Computed values

SnSeTe, nanosheet by PBE+D3(BJ) -> work function 5.12 eV
GeSiO4 (Pmn21), (100) surface, 7.0 Å film by DFT (LDA) -> electron affinity 6.24 eV
cinnabar-type CdTe (P3221) by DFT (PBE) -> volume 32.3 Å³ per atom [measured: CdTe (F-43m): volume 34.01 Å³/atom (diffraction)]
ordered W0.5Mo0.5Te2, nanosheet by DFT (r2SCAN) -> work function 4.58 eV
LuNbO4 (P2/c) by DFT (PBE) -> formation energy -3.22 eV per atom
CaMn2Ge2 (I4/mmm) by DFT (r2SCAN) -> density of states within about 0.2 eV of the Fermi level 0.490 states/eV per atom, spin polarisation near the Fermi level -17.92 %, largest spin moment on one atom 2.691 μB [measured: ordered moment 2.7 μB (for Mn, roughly, at 2 K, by neutron diffraction)]
TiAu2(110) surface (I4/mmm), 4.8 Å film by DFT (PBEsol) -> net magnetic moment 0.00 μB per atom
CoPtAuCu(110) surface (Pmm2), 8.9 Å film by DFT (PBE) -> distance between the film's outermost nuclei 6.943 Å
Mg2PCl (P-6m2), (11-20) surface, 4.5 Å film by PBE0@PBE -> calculated band gap 3.51 eV
face-centered cubic Co(111) surface, 10.2 Å film by DFT (PBE) -> work function 5.03 eV [measured: Co (fcc, Fm-3m): work function 5 eV]
In2WO6 (P42/mnm), (001) surface, 9.6 Å film by PET-OMat-S (machine-learned potential) -> surface energy 1.14 J/m²
A15 Zr3Au (Pm-3n), neutral Zr vacancy, 32-atom cell by DFT (PBE) -> density of states within about 0.4 eV of the Fermi level 1.090 states/eV per atom
AlBAs2 (P-4m2), neutral arsenic on the aluminum site, 32-atom cell by HSEsol -> calculated widest gap near the Fermi level 0.329 eV, calculated gap between filled and empty levels 0.188 eV
NiFe(11-20) surface (P-6m2), 6.2 Å film by DFT (PBEsol) -> density of states within about 0.2 eV of the Fermi level 1.052 states/eV per atom, spin polarisation near the Fermi level -68.51 %, largest spin moment on one atom 2.957 μB
beta-Ga2Se3(010) surface, 11.7 Å film by DFT (PBE) -> ionization potential 5.28 eV
YAlO3 (R-3c) by DFT (LDA) -> calculated band gap 5.10 eV